Computed values

DFT (LDA) predicts that potassium metaaluminate (KAlO2) (space group Fd-3m, no. 227) has a volume of 15.7 Å³/atom. Measurements on KAlO2 (Pbca) find a volume of 14.35 Å³/atom (300 K, diffraction).